Calculated properties

vdW-DF-cx run on cubic Sr2Si (space group Fm-3m) finished: average volume per atom = 36.0 Å3/atom [experimental value: Sr2Si (Pnma): volume = 33.35 Å³/atom (diffraction)]
vdW-DF3-opt2 run on La2CuAl3 (space group Cm) finished: average volume per atom = 22.3 Å3/atom
sX-LDA run on SrCdSSe (space group R3m) finished: calculated E_gap = 2.26 eV
HISS run on SrYB2O6 (space group R-3) finished: calculated E_gap = 0.00 eV